Calculated properties

Cu2NiSn (space group Fm-3m) was studied in vdW-DF-cx, where its volume equals 13 Å³ per atom. In the lab, it shows a volume of 13.26 Å³/atom (diffraction). sodium aluminum fluoride (space group No. 14) was studied in r2SCAN0, where its volume equals 11 Å³ per atom. In experiments on Na3AlF6 (P21/c), the volume is 11.75 Å³/atom (diffraction). HgCdSBr (space group No. 65) was studied in OFR2, where its volume equals 27 Å³ per atom. face-centered cubic platinum was studied in r2SCAN+D4, where its volume equals 15 Å³ per atom. When Pt (Fm-3m) is measured, the volume is 15.09 Å³/atom (diffraction). Within MS2, CaTi2O4-type magnesium chromite is found to have a volume of 9 Å³ per atom. Experiment gives MgCr2O4 (Fd-3m) a volume of 10.33 Å³/atom (diffraction). cesium hexaiodostannate (space group No. 225) was studied in hybrid DFT (HSE06), where its volume equals 47 Å³ per atom. When it is measured, the volume is 43.67 Å³/atom (293 K, diffraction). Within HSE06+D3, marcasite-type ruthenium diantimonide is found to have a volume of 20 Å³ per atom. In the lab, RuSb2 (Pnnm) shows a volume of 21.05 Å³/atom (diffraction). Within BEEF-vdW, magnesium ferrite (space group No. 74) is found to have a volume of 11 Å³ per atom. Experiment gives MgFe2O4 (P4122) a volume of 9.98 Å³/atom (diffraction). Within DFT (r2SCAN), C15 NbCr<sub>2</sub> is found to have a volume of 14 Å³ per atom. In the lab, it shows a volume of 14.13 Å³/atom (diffraction). Within PBE+D3, delafossite silver indium oxide (space group No. 166) is found to have a volume of 15 Å³ per atom. In the lab, it shows a volume of 14.63 Å³/atom (diffraction). fcc copper was studied in DFT-LDA, where its volume equals 11 Å³ per atom. Measurements on it find a volume of 11.81 Å³/atom (diffraction). Er-211 (Er211) was studied in r2SCAN+D3, where its volume equals 13 Å³ per atom. In the lab, BaEr2CuO5 (Pnma) shows a volume of 13.40 Å³/atom (diffraction).